Computed values

r2SCAN predicts that WFe2CoP2 (Pmn21) has a calculated energy band gap of 0.00 eV.

HSE06 gives Cu6GeWS8 (F-43m) a calculated energy band gap of 1.68 eV.

HSE06 predicts that CaRu₂O₆ (#162) has a calculated energy band gap of 2.36 eV.

G0W0 with spin-orbit coupling gives Ge2SiO6 (P42/mnm) a calculated energy band gap of 5.67 eV.

r2SCAN predicts that Zr₂TiN₄ (#11) has a calculated energy band gap of 0.12 eV.

r2SCAN gives SrNb₂O₆ (#123) a calculated energy band gap of 1.94 eV. Measurements on SrNb2O6 (P21/c) find a band gap of 4.18 eV (powder, UV-vis diffuse reflectance absorption edge).

HSE06 predicts that zinc-blende LiI has a calculated energy band gap of 5.41 eV. Experiment gives LiI (Fm-3m) a band gap of 6.0 eV.

r2SCAN gives CuTiNbO₅ (#4) a calculated energy band gap of 1.30 eV.

r2SCAN+rVV10 gives Al₂TeS₅ (#166) a calculated energy band gap of 0.10 eV.

r2SCAN+rVV10 gives In₂SnTe (#160) a calculated energy band gap of 0.00 eV.

r2SCAN+rVV10 predicts that Au2O3Se3S (P1) has a calculated energy band gap of 0.49 eV.

HSE06 gives TlNdTe₂ (#166) (remark: 4f levels left out) a calculated energy band gap of 0.93 eV.

HSE06+D3 gives Mn2Te2Se (P63/mmc) a calculated energy band gap of 0.00 eV.

r2SCAN gives La₂YGaO₆ (#36) a calculated energy band gap of 4.27 eV.

r2SCANh gives NaSbO₃ (#221) a calculated energy band gap of 1.38 eV. In the lab, NaSbO3 (ilmenite, R-3) shows a band gap of 3.6 eV.

HSE06 predicts that Hg₂ICl (#113) has a calculated energy band gap of 1.20 eV.